Computed values

aqueous Ge(OH)<sub>3</sub>-H + OH⁻ reaction (Ge-H bond broken), microsolvated by 3 extra waters, 1 mol/L etchant, associative route; LC-ωPBE-D3(BJ)/SMD//B3LYP-D4 (remark: this method missed its lab check); Gibbs free energy of the product complex relative to the separated reactants at 25 °C -6.6 kJ mol⁻¹
non-crystalline Si<sub>3</sub>N<sub>4</sub> with 4.3 surface NH<sub>2</sub> and 4.3 surface NH per square nanometer, reaction Ru(tmm)(CO)3 → Ru(tmm)(CO)2* + CO (Ru(tmm)(CO)3 = tricarbonyl(trimethylenemethane)ruthenium), 1.16 nm² surface unit cell; r²SCAN+rVV10 (remark: this method missed its lab check on barriers; its edge-sharing tetrahedra may be unusually reactive; one patch of a glass that a learned potential made; the slab has a lower form); activation barrier from the adsorbed state 1.60 eV; E<sub>TS</sub> relative to the separated reactants 0.92 eV
amorphous InGaZnO4 of low density (5.53 g/cm³), In atom (bonded to 5 O; to 6 O without the defect; 2.58 Å from the defect) at an O vacancy holding one H (charge +1; as H on metal; the missing O was bonded to 2 In, 1 Ga and 1 Zn; nearest metals Ga at 1.7 Å, Zn at 2.0 Å, In at 2.6 Å, In at 2.9 Å and Ga at 3.2 Å); HSE06 on r²SCAN geometries (remark: such values missed their lab check, which had only other elements; a learned potential made the glass); ¹¹⁵In nuclear quadrupole coupling constant (C_Q) 182 MHz
Al3 Zr5 (I4/mcm); RPBE//rev-vdW-DF2; formation enthalpy -0.4 eV/atom; vs experiment: formation enthalpy = -384 kJ/mol (Knudsen effusion)
a-SiO<sub>2</sub> (4.1 OH/nm²), MoO2Cl2 adsorbed on a full inhibitor layer of methanesulfonic acid (bound by MeSO3H + OH* → CH3SO3* + H2O; 3.4 per nm²), 1.45 nm² surface unit cell; r²SCAN+rVV10 (remark: not checked against measurements; one patch of a glass that a learned potential made; the slab has a lower form); energy change on adsorption of the intact molecule (negative if bound) -0.63 eV
reaction MoO(PhMe)* → MoO* + PhMe* on Mo(110); RPBE//rev-vdW-DF2 (remark: the saddle has no imaginary mode on a rigid slab); forward barrier E<sub>a</sub>,fwd, referenced to the adsorbed reactant 0.82 eV
*BH<sub>3</sub> → *BH<sub>2</sub> + *H over Rh(111); rev-vdW-DF2 (remark: this method missed its lab check); forward barrier E<sub>a</sub>,fwd, referenced to the adsorbed reactant 0.10 eV; energy of the activated complex relative to the reactant in the gas phase -2.59 eV
gas-phase reaction Sc(MeCp)3 + H2O → Sc(MeCp)2(OH) + MeCpH; transition-state theory on r²SCAN-D4//PBE0-D3(BJ) (remark: not checked against measurements; the reactants first form a complex; the barrier from the reactants' complex may be much higher); base-10 logarithm of the per-molecule reaction rate in s⁻¹ at 200 °C and p(co-reactant) = 100 Pa 6.9; base-10 logarithm of the per-molecule reaction rate in s⁻¹ at 300 °C and p(co-reactant) = 100 Pa 6.1; base-10 logarithm of the per-molecule reaction rate in s⁻¹ at 400 °C and p(co-reactant) = 100 Pa 5.6
RuAl (Pm-3m), in biaxial tension in (111), equal strains in the plane, free along its normal; PBEsol (remark: not checked against measurements; in r2SCAN an instability sets in before the peak); theoretical strength σ<sub>th</sub> under biaxial loading (first maximum of true stress vs. strain) 36.8 GPa; biaxial engineering strain at peak stress 20 %
SnSe<sub>2</sub> (top)/ZrSe<sub>2</sub> (bottom) bilayer with antiparallel alignment and AbC BaC stacking, registry given bottom first, anions in caps, strained to a shared lattice constant a; rev-vdW-DF2 with spin-orbit coupling (remark: not checked against measurements); Γ-point valence band edge referenced to the upper vacuum level -5.729 eV; fraction of the VBM probability density in layer 1 from the bottom 97 %; fraction of the VBM probability density in layer 2 from the bottom 3 %; conduction band minimum at M relative to the top vacuum level -5.477 eV; fraction of the CBM state localized on layer 1 from the bottom 55 %; fraction of the CBM state localized on layer 2 from the bottom 45 %
breaking of the silicon–silicon bond in Si(SiH<sub>3</sub>)(SnH<sub>3</sub>)(OH)-SiH<sub>3</sub> (a molecular model of SiGeSn) by the F⁻ ion in water, plus 3 explicit H2O, etchant conc. 1 M, proceeding associatively on a path other than the lowest found; ωB97M-V/C-PCM//B3LYP-D4 (remark: this method missed its lab check); largest free energy barrier at 25 °C measured from the reactants or any preceding minimum 62.1 kJ mol⁻¹
Si (Fd-3m), mode I cleavage on (211), one atomic layer split between the two cleavage faces; r²SCAN (remark: this cut was chosen for its relaxed work, and a flat one may break fewer bonds); largest site magnetic moment with the two halves pulled rigidly apart by 1.9 Å 0.21 μ_B; largest site magnetic moment with the two halves pulled rigidly apart by 2.6 Å 0.24 μ_B; largest site magnetic moment with the two halves pulled rigidly apart by 3.6 Å 0.25 μ_B; largest site magnetic moment with the two halves moved rigidly far apart 0.24 μ_B
CN(ads) on θ-phase CuAl<sub>2</sub>(001), Al termination, 1.46 nm² surface supercell; optB88-vdW//rev-vdW-DF2 (remark: not checked against measurements); mean formation energy per adsorbate at 0.7 per nm², referenced to CH<sub>4</sub>(g), NH<sub>3</sub>(g) and H<sub>2</sub>(g) 1.91 eV; mean formation energy per adsorbate at 2.7 per nm², referenced to CH<sub>4</sub>(g), NH<sub>3</sub>(g) and H<sub>2</sub>(g) 2.01 eV
pair of neutral S and Kr atoms in vacuum, lowest potential curve found, separated-atom asymptote set to zero; scalar-relativistic r²SCAN (remark: not checked against measurements); E<sub>int</sub> at R = 3 Å 0.071 eV; E<sub>int</sub> at R = 3.25 Å 0.007 eV
amorphous InGaZnO_x (In/Ga/Zn molar ratio 2/1/1), In atom (bonded to 6 O; 3.84 Å from the defect) at interstitial H (charge -1; as H on metal; nearest metals Ga at 1.6 Å, In at 2.1 Å, Ga at 2.9 Å, Ga at 3.3 Å and Ga at 3.7 Å); LAK on r²SCAN geometries (remark: such values missed their lab check, which had only other elements; a learned potential made the glass; usually not the lowest form at this charge; includes a lasting rearrangement of the glass; the sign means little, as η is near 1); ¹¹⁵In nuclear quadrupole coupling constant (C_Q) -108 MHz
amorphous InGaZnO_x (In/Ga/Zn molar ratio 1/2/1), Zn atom (bonded to 4 O at 1.88 to 2.09 Å), pristine, quenched model 2; r²SCAN with semicore states (remark: such values missed their lab check; a learned potential made the glass); electric quadrupole interaction constant C_Q(⁶⁷Zn) 24.5 MHz
Σ13 (001) twist grain boundary in fcc Al; r²SCAN (remark: not checked against measurements); separation energy per unit area with respect to the crystal's relaxed free surfaces 1.70 J/m2; work of separation of the perfect crystal along the grain boundary planes 2.18 J/m2
interstitial fluorine in amorphous indium gallium zinc oxide (In:Ga:Zn = 1:3:2), site of a threefold-coordinated fluoride anion at charge -1, F–Zn distances of 1.97, 2.03 and 2.15 Å, Fermi energy at the conduction band edge, with respect to ½F<sub>2</sub>; DD-PBE0 (remark: a learned potential made the glass; not checked against measurements; one site in one model); E^f (q = -1) -3.67 eV
gas-phase ion-pair formation e⁻ + OsCp2 → OsCp⁺ + Cp⁻ + e⁻; ωB97M-V//ωB97X-D3(BJ) (remark: not checked against measurements); E<sub>th</sub> (thermochemical, 0 K) 11.04 eV
gas-phase dissociative ionization e⁻ + Si(NMe2)(OMe)3 → Si(NMe2)(OMe)2 + OCH3⁺ (rearranged) + 2 e⁻; PBE0-D3(BJ)//ωB97X-D3(BJ) (remark: not checked against measurements); E<sub>th</sub> (thermochemical, 0 K) 12.31 eV
atom of chlorine replacing aluminum at the coincidence interface joining the (110) face of RuAl to the (0001) face of titanium, one solute atom per 1.26 nm², matched at 10:18 surface cells, rotated by 5.3°, Ti strained by -2.2% and -4.2%; PBEsol (remark: not checked against measurements; an idealized interface, with no sites tried inside the Ti); ΔE<sub>seg</sub> for the lowest-energy segregation site, bulk RuAl substitutional reference (negative = attractive) -1.15 eV
Hf-doped layered hexagonal AlN with charge-compensating cation vacancies (Hf on 6.25%, vacancies on 2.08% of cation sites), layers held flat, stress-free, Al<sub>44</sub>Hf<sub>3</sub>N<sub>48</sub> SQS supercell, one configuration; PBEsol (remark: not checked against measurements); energy relative to the wurtzite-type (B4) structure 142.8 meV per formula unit
cubic TiC, complex formed by an oxygen substitutional on carbon and a carbon vacancy, in the lowest-energy configuration along its migration path; RPBE (remark: a rival form or path lies close; not checked against measurements); trace of the relaxation volume tensor 0.6 Å³
one additional O atom incorporated in an amorphous MoN matrix, zero-point energy omitted, average of the model structures; PBEsol on rescaled r²SCAN geometries (remark: not checked against measurements; an unconverged hop may be higher; leaves out a cell with no converged saddle; for H in metallic glasses such barriers are mostly above the measured ones; a learned potential made the glass); per-atom permeation barrier with respect to gaseous triplet O<sub>2</sub> -0.67 eV
pair of neutral Cd and Ta atoms in vacuum, lowest-energy spin-unrestricted solution found; scalar-relativistic r²SCAN; net number of unpaired electrons at 0.45 Å 3; net number of unpaired electrons at 0.5 Å 3; net number of unpaired electrons at 0.6 Å 5; net number of unpaired electrons at 0.7 Å 3; net number of unpaired electrons at 0.8 Å 3; net number of unpaired electrons at 0.9 Å 5
clean (111)-oriented copper surface, one impact of a neutral 5 eV H atom, incident along the normal, on a line that passes 0.71 Å from Cu at the top and 1.90 Å from Cu at the top, slab at 0 K; r²SCAN molecular dynamics (remark: not checked against measurements; the total energy wasn't well conserved; the error in the total energy is over a tenth of the energy lost; one trajectory, not a mean; leaves out the loss to the electrons, which may be larger); final kinetic energy of the scattered H atom 4.60 eV; kinetic energy of reflected hydrogen normalised to its impact energy (E/E<sub>0</sub>) 92.0 %
SiClF<sub>3</sub> on a tetragonal MoSi<sub>2</sub>(110) surface terminated by both Mo and Si atoms; optB88-vdW//rev-vdW-DF2 (remark: the same calculation in rev-vdW-DF2 missed its lab check on binding energies); Gibbs adsorption energy within the harmonic approximation at 200 °C and 10 Pa 0.66 eV; Gibbs adsorption energy within the harmonic approximation at 300 °C and 10 Pa 0.89 eV; Gibbs adsorption energy within the harmonic approximation at 400 °C and 10 Pa 1.12 eV
gaseous Nb(NEt2)3⁻, quartet, anion of: tris(diethylamido)niobium; B2GP-PLYP-D3(BJ)//ωB97X-D3(BJ); electronic energy of the S = 1/2 state relative to the S = 3/2 state 0.32 eV
amorphous ternary oxide containing indium and gallium in a mole ratio of 1 to 5, O atom (neighbours Ga at 1.83 Å (which has 4 O), Ga at 1.90 Å (5 O), Ga at 1.94 Å (5 O); H at 2.26 Å; 2.26 Å from the defect) at interstitial H (charge 0; as H on metal; nearest metals Ga at 2.1 Å, Ga at 2.1 Å, Ga at 2.6 Å, Ga at 3.0 Å and Ga at 3.1 Å); HSE06 on r²SCAN geometries (remark: a learned potential made the glass; this form is never the stable one in HSE06); site-projected s spin magnetisation (PAW sphere) 0.004 electrons; p-electron spin moment of the atom within its PAW sphere 0.061 electrons
gas-phase reaction V(NEt2)4 + NH3 → V(NH2)(NEt2)3 + HNEt2; transition-state theory on PBE0-D3(BJ) (remark: not checked against measurements; the barrier from the reactants' complex may be much higher); base-10 logarithm of the per-molecule reaction rate in s⁻¹ at 200 °C and p(co-reactant) = 100 Pa -7.4; base-10 logarithm of the per-molecule reaction rate in s⁻¹ at 300 °C and p(co-reactant) = 100 Pa -5.8; base-10 logarithm of the per-molecule reaction rate in s⁻¹ at 400 °C and p(co-reactant) = 100 Pa -4.7
the gas-phase protolysis SiCl(CH3)3 + HCl → SiCl2(CH3)2 + CH4; PW6B95-D3(BJ)//ωB97X-D3(BJ); reaction enthalpy ΔH<sub>r</sub> (298 K) -103.8 kJ mol⁻¹
As_2O≡Ga• centre near the interface of Al<sub>2</sub>O<sub>3</sub> on Ga-terminated GaAs(001), 0.5 Å into the GaAs from interface 2, the lower cation-terminated (001) face of GaAs against Al2O3, total charge +1, reaction: Ga-H + H in a bond of the channel → bare Ga + H2; r²SCAN + transition-state theory with a kT/h prefactor (remark: one path at one site in one model; the bonds that change differ from those named; not checked against measurements); log10(k<sub>rev</sub>/s⁻¹) with zero-point energy correction at 125 °C -0.2; log10(k<sub>rev</sub>/s⁻¹) with zero-point energy correction at 400 °C 5.4